Ga2AlN2P in Imm2 was studied in HSE06, where its computed smallest direct gap equals 1.199 eV.
Within optB88-vdW, ordered In0.4Al0.6As0.6P0.4 in #160 is found to have a computed smallest direct gap of 1.453 eV.
Au1 I3 Rb4 in #65 (at 2 GPa) was studied in CAM-B3LYP, where its computed smallest direct gap equals 6.644 eV.
Within DD-RSH-CAM, B1 Li2 S4 Sc1 in #82 is found to have a computed smallest direct gap of 4.659 eV.
As2 Sr3 in #164 was studied in GGA-PBEsol, where its computed smallest direct gap equals 0.746 eV.
ordered Cd0.25Zn0.75Se0.25Te0.75 in #160 was studied in BEEF-vdW, where its computed smallest direct gap equals 0.719 eV.
Experiment gives Ar (solid, Fm-3m) a band gap of 14.16 eV (4.2 K, exciton absorption series limit). Within r²SCAN+D3(BJ), hexagonal close-packed Ar is found to have a computed smallest direct gap of 9.581 eV.
Within MGGAC, ordered Cd0.25Zn0.75S0.5Se0.5 in #6 is found to have a computed smallest direct gap of 2.544 eV.
In experiments on In0.5Al0.5P (alloy, F-43m), the smallest direct gap is 2.69 eV (film, 5 K). Within evGW0@r²SCAN, ordered In0.5Al0.5P in #160 (+2% equibiaxial strain in (11-20)) is found to have a computed smallest direct gap of 2.023 eV.
Ag1 Na1 Te1 in #129 was studied in TPSSh, where its computed smallest direct gap equals 1.084 eV.
Ca1 H6 Mg2 in #123 was studied in PBE0, where its computed smallest direct gap equals 4.150 eV.
Within GGA-PBEsol, Ag1 Au1 F6 in #148 (remark: doubtful: two programs disagree under PBEsol) is found to have a computed smallest direct gap of 0.877 eV.
As2 B1 Rb3 in #15 (under +1.8% shear between [001] and [010]) was studied in r²SCAN, where its computed smallest direct gap equals 2.050 eV.
Within HISS, O8 Si1 Sn6 in #216 (at 2.5 GPa) is found to have a computed smallest direct gap of 2.583 eV.
In the lab, unstrained Ca1 F2 (fluorite, Fm-3m) shows a smallest direct gap of 11.7 eV (single crystal, Γ15-Γ1 interband transition, above exciton peak, reflection spectra). Ca1 F2 in #225 (+3% equibiaxial strain in (110)) was studied in GGA-PBEsol, where its computed smallest direct gap equals 7.194 eV.
CaTlSeI in R3m was studied in HISS, where its computed smallest direct gap equals 3.361 eV.
Within HSE06, ordered GeSe0.5Te0.5 in #160 (+2% equibiaxial strain in (0001)) is found to have a computed smallest direct gap of 1.399 eV.
K1 Na1 S1 in #194 was studied in LDA (remark: doubtful: it relaxed to a cell whose proportions differ from the given one's by over 8%), where its computed smallest direct gap equals 2.332 eV.
As1 Li1 Ru1 Zr1 in #216 was studied in MN12-SX, where its computed smallest direct gap equals 2.048 eV.
Within r²SCAN, HfSn3O8 in Pmmm is found to have a computed smallest direct gap of 2.356 eV.
β-Al2TiO5 (under uniaxial strain of +2% in the [001] direction, other dimensions fixed) was studied in LDA, where its computed smallest direct gap equals 3.214 eV.
Au2N2C2SO in Pm (+2% biaxial strain in the (001) plane) was studied in r²SCAN+D4, where its computed smallest direct gap equals 2.486 eV.
Lu1 Na1 O2 in #194 was studied in BEEF-vdW, where its computed smallest direct gap equals 3.599 eV.
Within PBE0, ordered LiSr0.5Ca0.5Sb in #164 is found to have a computed smallest direct gap of 2.340 eV.